DFT results

cubic perovskite strontium ferrate(IV), +3% [001] uniaxial strain; DFT-r2SCAN; net magnetic moment: 0.79 μB/atom; vs observed: unstrained SrFeO3 (Pm-3m): saturation moment per atom = 0.7 μB (in a saturating field, 4 K, pulsed-field magnetization along [111])